GFN1-xTB (tight binding) predicts that Ge2SiC in Pmm2, #25 (at 9 GPa) has an electronic density of states near the Fermi level (within about 0.2 eV) of 0.289 states/eV per atom.
RPBE predicts that AlGaP2 in P3m1, #156 has a volume per atom of 21.4 A^3/atom.
optB88-vdW predicts that NbW3Se8 in Imm2, #44 (-1.5% uniaxial strain along [001]) (remark: doubtful) has an electronic density of states near the Fermi level (within about 0.4 eV) of 0.269 states/eV per atom.
MACE-MPA-0 (machine-learned potential) predicts that FePtNi6 in Pmm2, #25 (+2% biaxial strain in the (010) plane) has a volume per atom of 12.0 A^3/atom.
vdW-DF gives an isolated sheet of GeBiSbS4 (+1% uniaxial strain in its plane, at right angles to a shortest lattice vector) (remark: doubtful) an electron work function of 6.33 eV.
DFT-PBE predicts that Pd3Ni3GeSi2 in P-6, #174 (+1% biaxial strain in the (0001) plane) has an out-of-plane strain normal to (0001) of -1.539 %.
PET-OMat-S+D3(BJ) (machine-learned potential) predicts that InGaSe2 in P-6m2, #187 has a bulk modulus K of 30 GPa.
r2SCAN+D3(BJ) gives cubic Lu2O3 (remark: without LO-TO splitting) a highest optical phonon frequency at Γ of 621 cm^-1. Experiment gives it a highest zone-centre phonon of 612 cm⁻¹ (Raman).